First-principles data

When the (211) surface of cubic MoSi in Pm-3m, No. 221 is calculated with r²SCAN, the γ_surf is 1.49 J m⁻².
When Mn2Ge3 in Cmcm is calculated with the learned potential PET-OMATPES, at its own relaxed structure and not DFT's, the MLIP-relaxed volume is 18.26 Å^3/atom, the MLIP formation energy (MLIP-relaxed structures) is 0.039 eV per atom and the ML-potential decomposition energy (negative if stable, all structures relaxed with the same potential) is 229 meV atom⁻¹.
We ran r²SCAN on the (01-11) surface of CaBe2As2 in P-3m1 and found that its ionization potential (IP) is 3.87 eV.
When orthorhombic La₂MoO₆ in Ccce, No. 68 is calculated with r²SCAN, the volume is 15.0 Å^3/atom. When La2MoO6 (I-42m) is measured, the volume is 14.85 Å³/atom (diffraction).
We ran r²SCAN on the (10-11) surface of trigonal NiSi₅ in P-3m1, No. 164 (no spin) and found that its γ_surf is 1.53 J m⁻².
When orthorhombic ZrV₁₀O₁₆ in C222, No. 21 is calculated with r²SCAN+U, the energy gain of the most stable altermagnetic configuration over the lowest non-altermagnetic one is 0.0 meV per magnetic atom.
When orthorhombic Ca₃HfO₅ in Pbca, No. 61 is calculated with r²SCAN, the density ρ is 5.19 g/cc, the decomposition energy (negative if stable) is 38 meV atom⁻¹ and the cohesion energy is 6.40 eV per atom.
We ran r²SCAN on Fe5Co4Sn in R-3m and found that its volume is 12.1 Å^3/atom.
When trigonal CuPtSe₂ in P-3m1, No. 164 is calculated with r²SCAN+rVV10, the calculated band gap is 0.00 eV.
We ran r²SCAN+rVV10 on trigonal MnAl₃PS₄ in P3m1, No. 156 and found that its heat of formation is -1.02 eV per atom.
We ran r²SCAN+rVV10 on tetragonal La₂CoSb₃ in P4/nmm, No. 129 and found that its heat of formation is -0.97 eV per atom.
We ran r²SCAN+rVV10 on tetragonal nickel monophosphide in I4/mmm, No. 139 (no spin) and found that its calculated band gap is 0.00 eV.